Calculated properties

crystal & symmetry & theory & remark & result & observed \\
\hline
Ba3Pd8 & R3m & r2SCAN meta-GGA & - & density ρ 8.77 g cm⁻³; atomization energy per atom 4.03 eV per atom; electronic density of states at the Fermi level N(E$_{F}$) 0.74 per eV per atom & - \\
Tl$_{2}$SnCl$_{4}$F$_{2}$ & C2/m, no. 12 & HSE06 hybrid DFT & - & calculated smallest direct gap 4.59 eV & - \\
SrAl$_{2}$S$_{4}$ (strontium thioaluminate) & P2$_{1}$, no. 4 & a calculation of Eu²⁺'s light (r2SCAN+U ΔSCF and a learned potential's force constants) & - & spectral width of Eu(II) luminescence at 300 K 174 meV & - \\
Si in a dilute Cu–Si alloy at 430 °C and +0.4 GPa & - & LDA & positive pressure is hydrostatic tension & solute–vacancy binding energy 0.205 eV; migration barrier for solute–vacancy exchange 0.668 eV; relaxation volume V$_{rel}$ of the solute atom 1.09 Å3; log10 of the solute diffusion coefficient in cm²/s -15.93 & - \\
Pb$_{3}$O$_{2}$I$_{2}$ & C2/m, no. 12 & r2SCAN+rVV10 & - & atomic volume 27.9 A^3/atom & Pb3O2I2 (Pnma): volume 28.44 Å³/atom (diffraction) \\
BaLaBrF4 & R3m & r2SCAN+D3 & - & magnetic moment per atom 0.00 μB per atom & - \\
ReRh$_{2}$Pt & P4/mmm, no. 123 & r2SCAN meta-GGA & - & density ρ 17.02 g cm⁻³; decomposition energy (negative if stable) 3 meV/atom; atomization energy per atom 6.18 eV per atom; electronic density of states at the Fermi level N(E$_{F}$) 0.84 per eV per atom & - \\
AlSb with 7% AlAs, doped with 10^19 cm⁻³ Zn, grown at 900 °C with anion share 0.7 & - & HSE (33% exact exchange) defect energies in mass action & in holes, at the solubility limit & doping limit in cm⁻³ (log10) 20.23 & - \\
RbSrCl3 (rubidium strontium chloride) & Pnma & r2SCAN+rVV10 & - & E$_{f}$ -2.66 eV per atom & - \\
MgAl$_{6}$C$_{3}$O$_{4}$ & R3, no. 146 & r2SCAN meta-GGA & - & atomic volume 11.2 A^3/atom & - \\
Eu$_{2}$SF$_{2}$ & P$\bar{3}$m1, no. 164 & r2SCAN meta-GGA & - & equilibrium crystal shape (ECS) elongation 1; flatness of the Wulff construction 1.09; relative area of the most exposed facet family in the Wulff construction 82 %; weighted surface energy of the Wulff shape 0.47 J/m²; formation energy E$_{f}$ of 5 nm NPs -3.334 eV per atom; equilibrium morphology sphericity 0.84 & - \\
ZnIn$_{2}$S$_{4}$ (zinc indium sulfide) & I$\bar{4}$, no. 82 & r2SCAN+rVV10 & - & E$_{f}$ -0.81 eV per atom & - \\